DFT results

ScVCrSn (No. 216) / r2SCAN+rVV10 / D_calc 6.18 g/cm³ / cohesive energy 4.43 eV atom⁻¹
SrLaCoFeO6 (No. 11) / r2SCAN+U / D_calc 6.36 g/cm³ / decomposition energy (negative if stable) -5 meV atom⁻¹
Sr2BeTeO6 (No. 225) / HSE / computed lowest direct bandgap 3.49 eV
RuPd2Be3 (No. 123) / r²SCAN / formation energy -0.47 eV atom⁻¹
Al2VO4(PO4) (C2) / r2SCAN+U / D_calc 2.19 g/cm³ / decomposition energy (negative if stable) 24 meV atom⁻¹
HoRu2Si2 (No. 139) / r²SCAN / cell volume per atom 16.4 Å³/atom; vs expt.: volume 16.37 Å³/atom (diffraction)
Hg3O2F2 (No. 2) / r2SCAN+D4 / cell volume per atom 16.8 Å³/atom
KSb (No. 14) / HSE / computed bandgap 1.23 eV; vs expt.: band gap 0.9 eV
Nb5CoAuGa (No. 69) / r²SCAN / magnetic moment per atom 0.00 μ_B/atom
ordered K0.5Li1.5Te (No. 129) / r²SCAN / cell volume per atom 26.5 Å³/atom
monoclinic Li3BN2 / the RPA on formation and cohesion (on PBE's orbitals) / RPA cohesive energy 4.17 eV atom⁻¹ / ΔE_f^RPA -0.91 eV atom⁻¹; vs expt.: Li3BN2 (P42/mnm): formation enthalpy -534.5 kJ/mol (high-temperature oxide melt drop solution calorimetry)
Cs5SbI2 (No. 123) / optB86b-vdW / computed bandgap 0.00 eV
RbNaMoO4 (No. 9) / r2SCANh / formation energy -2.19 eV atom⁻¹
LaYGe3 (No. 20), compare: mixture / DFT-LDA / band gap calculated within the local density approximation 0.00 eV
BaCaHg4P4 (I-4m2) / r²SCAN / shear modulus 15 GPa / elastic modulus (E) 39 GPa
cubic Laves phase GdAl2 / r²SCAN / computed bandgap 0.00 eV